First-principles data

Task: estimate the DFT-r2SCAN result for neutral interstitial antimony (Sb_{i}) in AlIn3P2Sb2 in Fmm2 (32-atom cell, μi = μi(pure element)).
Answer: defect formation enthalpy ΔHf 3.1 eV

Task: estimate the DFT-r2SCAN result for a sulfur atom occupying a phosphorus lattice site (S_{P}) in As3Ga4P in P-4m2 (1/4 substitution).
Answer: theoretical largest spacing between adjacent energy levels near the Fermi level 1.027 eV and theoretical E_gap (HOMO-LUMO) 0.000 eV
In the lab, As3Ga4P (alloy, F-43m) shows a band gap of 1.72 eV (film, photoluminescence).

Task: estimate the DFT-HSE06 result for a neutral antimony vacancy (V_{Sb}) (next to 4 In) in Al2In5P4Sb3 in Cm (42-atom cell, μi = μi(pure element)) (remark: doubtful: it includes the strain energy of another functional's geometry).
Answer: defect formation enthalpy ΔHf 1.9 eV

Task: estimate the r2SCAN+SOC result for neutral tungsten on the niobium site (W_{Nb}) in MoNb2TaW4 in Pmmm (32-atom simulation cell).
Answer: density of states N(E) averaged over approximately EF ± 0.4 eV 0.475 states/eV per atom